First-principles data

InCrHf₂ (P4/mmm), under uniaxial strain of +2.4% in the [100] direction by r2SCAN (remark: doubtful: differences from other cells or methods may come from unequal k-meshes, smearings or other settings; without LO-TO splitting) → highest phonon wavenumber at q = 0 (without LO–TO splitting) 216 1/cm
Al₂GaPAs₂ (I4̄m2), under uniaxial strain of -1% in the [001] direction by SCAN → calculated bandgap energy 1.70 eV
In₂Ga₃As₄Sb (Cm) by PET-MAD-S 1.6 (machine-learned potential) (remark: without LO-TO splitting) → highest phonon wavenumber at q = 0 (without LO–TO splitting) 249 1/cm
InSrNaF₆ (P312), P = 2.5 GPa by HSE06 → calculated direct gap Eg,dir 7.980 eV
Ga2AlAsSe2S (Cm) by r2SCAN → me* 0.15 mₑ
Hf₃N₄ (C2/m) by LDA → average volume per atom 12.7 Å³/atom; vs lab value: Hf3N4 (I-43d): volume 10.75 Å³/atom (diffraction)
BiNa₃S₄ (I4̄2m) by GW (G0W0@r2SCAN) → calculated direct gap Eg,dir 3.175 eV
B2 InRh, (110) in-plane biaxial strain of +1.6%, no out-of-plane cell relaxation by r2SCAN → nearest-neighbor distance averaged over all atoms 2.790 Å, shortest Rh–X distance (X in the first shell) 2.790 Å, longest Rh bond length in the first coordination shell 2.819 Å
ordered Cd₀.₅Zn₀.₅S (R3m), applied [0001]–[112̄0] shear of +1.5% by r2SCAN → calculated bandgap energy 1.78 eV
Zr₄CN₃ (R3̄m), P = 3 GPa by PET-MAD-S 1.6 (machine-learned potential) (remark: without LO-TO splitting) → highest phonon wavenumber at q = 0 (without LO–TO splitting) 571 1/cm
Cu₂PtLa (R3m), constrained to the LaNiCu₂ lattice by WC → density of states within about 0.2 eV of the Fermi energy 0.424 states/eV per atom, mean carrier speed at the Fermi energy 4.608 10⁵ m/s
W₃Zr₂TaC₃ (P3m1) by AM05 → calculated bandgap energy 0.00 eV
PtPdBa₂H₈ (C2/m) by MACE-MPA-0 (machine-learned potential) → E_form -0.54 eV per atom
V₂Hf₃CN₄ (P3m1) by PET-OMat-S (machine-learned potential) → VRH shear modulus G 143.0 GPa, Young's modulus (Voigt–Reuss–Hill average) 362.6 GPa, C11 467.2 GPa, C12 131.1 GPa, C13 136.6 GPa, C33 621.5 GPa
CoMo₂Nb₃ (P4/mmm) by r2SCAN+rVV10 → calculated bandgap energy 0.00 eV
RuRhAu2 (I-4m2) by PBEsol+DMFT → largest lasting magnetic moment of any d shell in the paramagnetic regime 0.646 μ_B, largest unscreened (instantaneous) d-shell local moment 1.704 μ_B, ratio of the quasiparticle effective mass to the band mass 1.427
Hg₃Mg₃S₄Te₂ (P3m1) by LDA → average volume per atom 26.7 Å³/atom
SnZr₂S₂Se₄ (P3m1) by rev-vdW-DF2 → calculated direct gap Eg,dir 0.993 eV
PbCuNi₂ (I4/mmm) by MS2 → density of states within about 0.2 eV of the Fermi energy 0.579 states/eV per atom, mean carrier speed at the Fermi energy 4.980 10⁵ m/s
RuCuAl (P4/nmm) by HSE06 (remark: without LO-TO splitting) → highest phonon wavenumber at q = 0 (without LO–TO splitting) 327 1/cm
BGa₄P₄Sb (R3m) by PET-MAD-S 1.6 (machine-learned potential) → VRH shear modulus G 46.91 GPa, Young's modulus (Voigt–Reuss–Hill average) 117.5 GPa, C11 134.5 GPa, C12 45.80 GPa, C13 43.51 GPa, C33 182.9 GPa
Al₂ZnZr (P4/mmm) by MS-PBEl → E_form -0.50 eV per atom
NiSi (Pmmn) by OFR2 → density of states within about 0.2 eV of the Fermi energy 0.272 states/eV per atom, mean carrier speed at the Fermi energy 5.801 10⁵ m/s
ordered ZrS₀.₅Se₁.₅ (P1̄) by rVV10 (remark: without LO-TO splitting) → highest phonon wavenumber at q = 0 (without LO–TO splitting) 290 1/cm